Simulation summary

hybrid DFT (HSE06) predicts that tetragonal Al3 Cu1 Pd2 (P4/mmm) has a cell volume per atom of 14 Å3/atom.
PBEsol+DMFT gives cubic Ir1 Nb1 Ta2 (Fm-3m) a largest long-lived d-shell local moment in the paramagnetic state of 0.022 μ_B, a highest instantaneous on-site magnetic moment of the d electrons of 1.670 μ_B and a m*/m_band of 1.018.
DFT (LDA) predicts that trigonal Ge2 Pb1 Sn1 Te6 (P312) (under biaxial strain of +1% in the (0001) plane) has a lowest Γ-point phonon frequency excluding acoustic modes (imaginary reported as negative) of 11.35 cm^-1.
HLE16 gives rhombohedral ordered Cd0.6Zn0.4Se0.4Te0.6 (R3m) a computed bandgap energy of 1.2 eV.
optPBE-vdW predicts that orthorhombic Hf1 N4 Ta1 V2 (Pmm2) has an electronic DOS in a window of about ±0.2 eV centered on the Fermi energy of 0.563 states/eV per atom.
HISS predicts that monoclinic Cu1 O3 Se1 (P21/m) (in the unit cell of AgSeO3) has a largest on-site spin moment of 0.763 μ_B. In the lab, unstrained Cu1 O3 Se1 (monoclinic, P21/c) shows an ordered moment of 0.73 μB (for Cu, 1.5 K, neutron diffraction).
DFT-PBEsol predicts that KRbIn2As2O (Cm) (+1.5% shear strain between [010] and [100]) (remark: without LO-TO splitting) has a highest-frequency Γ mode without LO–TO splitting of 563 cm^-1.
DFT-PBEsol predicts that trigonal C4 Nb2 V1 W1 (P3m1) has a bulk modulus of 313 GPa.
DFT-PBEsol predicts that BaAg2TiF8 (P2/m) (-1.5% biaxial strain in the (100) plane) has a lowest Γ-point phonon frequency excluding acoustic modes (imaginary reported as negative) of 38.63 cm^-1, an average high-frequency dielectric constant of 3.069 and a n_avg (long-wavelength limit, mean over directions) of 1.752.
DFT (LDA) gives orthorhombic Ge1 Te2 (Fdd2) a cell volume per atom of 34 Å3/atom.
DFT (LDA) gives In2AlPSb2 (Cm) a bulk modulus of 57 GPa.
DFT-PBEsol gives monoclinic Fe1 Rb1 Se2 (C2/c) an enthalpy of formation of -0.7 eV/atom.
SevenNet-l3i5+D3(BJ) (machine-learned potential) gives tetragonal B1 Cu2 In1 Se4 (I-4) an enthalpy of formation of -0.2 eV/atom.
HSEsol predicts that cubic Cu1 In1 Ni1 Ti1 (F-43m) has a computed bandgap energy of 0.0 eV.
DFT (r2SCAN) predicts that RaTe (Fm-3m) has a cell volume per atom of 48 Å3/atom.
optB88-vdW predicts that rhombohedral Co3 Ga1 Sc2 (R-3m) (-1% axial strain in the [1-100] direction) has an electronic DOS in a window of about ±0.2 eV centered on the Fermi energy of 1.201 states/eV per atom.
r²SCAN+rVV10 gives monoclinic Cl6 Li1 Mn1 (C2/m) an enthalpy of formation of -1.2 eV/atom.
DFT (r2SCAN) gives hexagonal Re1 Si1 Ti1 (P-62m) a density of 10.17 g/cm³, a mean nearest-neighbour distance of 2.504 angstrom, a lattice parameter along the a axis of 6.775 angstrom, a lattice parameter c of 3.230 angstrom and an average Ti-site bond length (11 nearest neighbors) of 2.759 angstrom. When it is measured, a = 6.787, c = 3.223 Å.
r²SCAN+SOC gives tetragonal Bi2 La1 Li1 (P4/nmm) an enthalpy of formation of -0.9 eV/atom.
MACE-MPA-0 (machine-learned potential) predicts that rhombohedral C1 Hf1 N1 Zr1 (R3m) has a cell volume per atom of 12 Å3/atom.
hybrid DFT (HSE06) gives BaMgOPo (P63mc) (remark: without LO-TO splitting) a highest-frequency Γ mode without LO–TO splitting of 636 cm^-1.
hybrid DFT (HSE06) predicts that tetragonal B1 C3 Ti3 (P4/mmm) (remark: without LO-TO splitting) has a highest-frequency Γ mode without LO–TO splitting of 1364 cm^-1.
DFT (r2SCAN) gives tetragonal In1 N1 Pb1 (P4/nmm) an enthalpy of formation of 0.5 eV/atom.
DFT (LDA) gives trigonal S4 Se6 Sn4 Ti1 (P3m1) (under biaxial strain of +2.25% in the (0001) plane) a cell volume per atom of 23 Å3/atom.